Calculated properties

As measured, CrP4 (C2/c) has a = 5.192, b = 10.761, c = 5.77 Å (powder X-ray diffraction, on the paper's own axes). Within r2SCAN meta-GGA, chromium tetraphosphide in C2/c is found to have a lattice constant a of 5.188 Å, a cell parameter along the b axis of 10.848 Å, a c-axis lattice parameter of 5.924 Å and a lattice parameter β of 111.21 °. Measurements on MgCu2 (Fd-3m) find a = 7.034 Å (C15). MgCu2 Laves phase was studied in optB88-vdW, where its lattice constant a equals 7.030 Å. CaTaO2N in Pmc21 was studied in r2SCAN+rVV10, where its lattice constant a equals 7.771 Å, its cell parameter along the b axis equals 5.542 Å and its c-axis lattice parameter equals 5.648 Å. Measurements on EuS (Fm-3m) find a = 5.96 Å (NaCl type). rocksalt europium sulphide was studied in r2SCAN0, where its lattice constant a equals 5.977 Å. When SrSe (Fm-3m) is measured, a = 6.24 Å (NaCl type). B1 strontium monoselenide was studied in r2SCAN meta-GGA, where its lattice constant a equals 6.275 Å. Experiment gives TmAu3 (Pmmn) a = 5.068, b = 6.03, c = 4.93 Å (diffraction, on the paper's own axes). Within r2SCANh, TmAu3 in Pmmn is found to have a lattice constant a of 4.947 Å, a cell parameter along the b axis of 6.129 Å and a c-axis lattice parameter of 5.040 Å. Measurements on Mn3Ge (P63/mmc) find a = 5.347 Å (D0_19, composition Mn3.4Ge). hexagonal Mn3Ge in P63/mmc was studied in DFT (PBEsol), where its lattice constant a equals 5.080 Å and its c-axis lattice parameter equals 4.138 Å. In experiments on Co (P63/mmc), a = 2.507, c = 4.069 Å (hcp, 298 K). alpha-cobalt metal in P63/mmc was studied in PBE+D3, where its lattice constant a equals 2.470 Å and its c-axis lattice parameter equals 3.991 Å. When IrAs2 (P21/c) is measured, a = 6.055, b = 6.072, c = 6.159 Å (powder, on the paper's own axes). Within HSE06+D3, iridarsenite (iridium diarsenide) is found to have a lattice constant a of 5.977 Å, a cell parameter along the b axis of 6.012 Å, a c-axis lattice parameter of 6.093 Å and a lattice parameter β of 113.27 °. As measured, CrB (Cmcm) has a = 2.978, b = 7.87, c = 2.935 Å (on the paper's own axes). orthorhombic chromium monoboride was studied in MS2, where its lattice constant a equals 2.906 Å, its cell parameter along the b axis equals 7.804 Å and its c-axis lattice parameter equals 2.903 Å. As measured, GaP (F-43m) has a = 5.451 Å (cubic, 300 K). gallium monophosphide was studied in BLYP, where its lattice constant a equals 5.597 Å. When BaO (Fm-3m) is measured, a = 5.534 Å (cubic). rock-salt BaO in Fm-3m was studied in r2SCAN meta-GGA, where its lattice constant a equals 5.545 Å. In experiments on RuSe2 (Pa-3), a = 5.933 Å (pyrite). Within optB86b-vdW, cubic ruthenium diselenide is found to have a lattice constant a of 5.975 Å. As measured, Ca2Fe2O5 (Pnma) has a = 5.426, c = 5.597 Å (powder, 295 K, X-ray Rietveld refinement, on the paper's own axes). dicalcium ferrite in Pnma was studied in DFT (PBEsol), where its lattice constant a equals 5.391 Å, its cell parameter along the b axis equals 14.609 Å and its c-axis lattice parameter equals 5.505 Å. Measurements on HfPtSn (F-43m) find a = 6.31 Å (diffraction). Within BEEF-vdW, HfPtSn in F-43m is found to have a lattice constant a of 6.402 Å. As measured, VCl2 (P-3m1) has a = 3.601, c = 5.835 Å (CdI2 type). Within r2SCAN+D3, CdI2-type vanadous chloride is found to have a lattice constant a of 3.544 Å and a c-axis lattice parameter of 5.818 Å. When Mg2Si (Fm-3m) is measured, a = 6.34 Å (antifluorite). beta-dimagnesium silicide was studied in optB88-vdW, where its lattice constant a equals 6.351 Å. Experiment gives CsCeCdSe3 (Cmcm) a = 4.388, b = 15.758, c = 11.424 Å (153 K, diffraction, on the paper's own axes). CsCeCdSe3 in Cmcm was studied in PBE+D3, where its lattice constant a equals 4.377 Å, its cell parameter along the b axis equals 15.760 Å and its c-axis lattice parameter equals 11.337 Å. In experiments on LaAuSb2 (P4/nmm), a = 4.434, c = 10.472 Å (tetragonal ZrCuSi2 type, powder XRD). LaAuSb2 in P4/nmm was studied in DFT (PBEsol), where its lattice constant a equals 4.428 Å and its c-axis lattice parameter equals 10.319 Å. Measurements on CsIO3 (R3m) find a = 6.605, c = 8.087 Å (296 K, diffraction). Within r2SCAN+D4, CsIO3 in R3m is found to have a lattice constant a of 6.596 Å and a c-axis lattice parameter of 8.048 Å. Measurements on Na2O2 (P-62m) find a = 6.22, c = 4.47 Å (diffraction). disodium peroxide in P-62m was studied in HSE06 hybrid DFT, where its lattice constant a equals 6.197 Å and its c-axis lattice parameter equals 4.457 Å. Experimentally, LiBa4Ga5Se12 (P-421c) has a = 13.591, c = 6.515 Å (93 K, diffraction). LiBa4Ga5Se12 in P-421c was studied in r2SCAN+rVV10, where its lattice constant a equals 13.612 Å and its c-axis lattice parameter equals 6.525 Å. Experimentally, TiO2 (P42/mnm) has a = 4.594 Å (rutile). Within optB86b-vdW, rutile TiO2 in P42/mnm is found to have a lattice constant a of 4.611 Å and a c-axis lattice parameter of 2.955 Å. Measurements on SrF2 (Fm-3m) find a = 5.8 Å (300 K). Within rev-vdW-DF2, cubic SrF2 in Fm-3m is found to have a lattice constant a of 5.808 Å. When YbIn3 (Pm-3m) is measured, a = 4.611 Å (diffraction). AuCu3-type YbIn3 was studied in revPBE+D3, where its lattice constant a equals 4.563 Å. When KNiF3 (Pm-3m) is measured, a = 4.012 Å (cubic perovskite, X-ray diffraction). Within RPBE, perovskite KNiF3 in Pm-3m is found to have a lattice constant a of 4.145 Å. In the lab, Bi3(TeO6)(BO3) (P63) shows a = 8.751, c = 5.898 Å (293 K, diffraction). Within LAK, Bi3(TeO6)(BO3) in P63 is found to have a lattice constant a of 8.881 Å and a c-axis lattice parameter of 5.950 Å. Experimentally, CuFeS2 (I-42d) has a = 5.25 Å (chalcopyrite). copper iron disulfide in I-42d was studied in vdW-DF-cx, where its lattice constant a equals 5.196 Å and its c-axis lattice parameter equals 10.227 Å. dipotassium disilicate in Cc was studied in DFT-LDA, where its lattice constant a equals 16.245 Å, its cell parameter along the b axis equals 11.053 Å, its c-axis lattice parameter equals 9.816 Å and its lattice parameter β equals 116.59 °. CsPbI2Br in Pnma was studied in revPBE+D3, where its lattice constant a equals 8.923 Å, its cell parameter along the b axis equals 11.679 Å and its c-axis lattice parameter equals 8.732 Å. When BiSI (Pnma) is measured, a = 8.513, b = 4.176, c = 10.262 Å (powder X-ray diffraction, on the paper's own axes). Within BEEF-vdW, demicheleite-(I) (bismuth thioiodide) in Pnma is found to have a lattice constant a of 9.024 Å, a cell parameter along the b axis of 4.245 Å and a c-axis lattice parameter of 11.168 Å. In the lab, AlSb (F-43m) shows a = 6.136 Å (zincblende, 298 K). AlSb in F-43m was studied in HSE06+D3, where its lattice constant a equals 6.089 Å.